Calculated properties

According to DFT (PBEsol), Hf2SiC (P63/mmc) has a bulk modulus of 173 GPa.
At the vdW-DF3-opt2 level, AuPdSn (Pmn21) (on the lattice of AuInSn) shows a density of states within about 0.4 eV of the Fermi level of 0.518 states/eV per atom.
At the HSE06 hybrid DFT level, Sc₃VP₄ (#156) shows a volume of 17.4 Å³/atom.
At the rVV10 level, Bi₂GeSb₂Te₇ (#164) (remark: doubtful: the gap is so narrow that the bands may be inverted) shows a mean electron effective mass of 0.13 m_e.
According to r²SCAN+D3(BJ), LuHI (#166) has a density of 7.765 g/cm³, a mean distance to the nearest neighbour of 2.408 Å, a lattice constant a of 3.832 Å, a lattice constant c of 30.56 Å and a mean distance from the I site to its 6 nearest neighbours of 3.158 Å.
At the LAK level, BeCd₃Se₄ (#121) (remark: doubtful: it includes the strain energy of another functional's geometry) shows a formation energy of -0.80 eV/atom.
According to optB88-vdW, NbFeCoSi (#216) has a calculated band gap of 0.00 eV.
At the optB86b-vdW level, Pb₄Bi (#164) shows a density of states within about 0.2 eV of the Fermi level of 0.595 states/eV per atom.
When BaSO4 (Pnma) is measured, the highest zone-centre phonon is 1166 cm⁻¹ (295 K, Raman spectroscopy). According to r2SCAN meta-GGA, BaSO₄ (#63) (remark: without LO-TO splitting) has a highest zone-center phonon frequency of 1122 cm-1.
According to r2SCAN meta-GGA, Ca₃MgCu₂ (#123) ((100) plane strained biaxially by +1%, remaining dimensions unchanged) (remark: without LO-TO splitting) has a highest zone-center phonon frequency of 201 cm-1.
At the HISS level, Hf6PtAl2 (P-62m) (-3% biaxial strain in the (11-20) plane) shows a calculated band gap of 0.00 eV.
According to HSE06 hybrid DFT, ordered Mg₀.₅Zn₀.₅Se (#166) has a volume of 19.7 Å³/atom.
According to rVV10, Sn₂TiSe₆ (#12) has a volume of 26.1 Å³/atom.
According to DFT-LDA, CsTl₂I₃ (#164) has an elastic Debye temperature of 109.9 K.
According to MACE-MPA-0 (machine-learned potential), CuSeO3 (P21/m) has a bulk modulus of 77 GPa.
At the r2SCAN meta-GGA level, LaCoNiP₂ (#119) (-1% equibiaxial strain in (001)) (remark: doubtful: two programs disagree under PBEsol) shows a lattice constant c of 11.28 Å.
At the DD-r²SCANH level, Ba₂CaZn₃O₃S₃ (#146) (-3% equibiaxial strain in (0001)) shows a calculated band gap of 4.74 eV.
At the r2SCAN meta-GGA level, TaIr (Cmcm) shows a lattice constant a of 2.954 Å, a lattice constant b of 10.10 Å, a lattice constant c of 4.398 Å, a density of 18.90 g/cm³ and a mean distance to the nearest neighbour of 2.617 Å.
At the vdW-DF3-opt1 level, Ru₂Rh (#187) shows a density of states within about 0.2 eV of the Fermi level of 0.951 states/eV per atom.
According to LDA (VWN), ScInGaN3 (P3m1) (-0.75% uniaxial strain along [0001]) has a calculated band gap of 1.46 eV.
At the HSE06 hybrid DFT level, BaTaN2 (R-3m) shows an elastic Debye temperature of 472.5 K.
At the r2SCAN meta-GGA level, Cs₂CaCl₄ (#139) shows a formation energy of -2.53 eV/atom.
According to HSE06 hybrid DFT, AuCd-type MoPt has a calculated band gap of 0.00 eV.
According to HSE06 hybrid DFT, TaNb₂N₃ (#123) has a lowest optical phonon at the zone centre (negative if imaginary) of 138.7 cm⁻¹.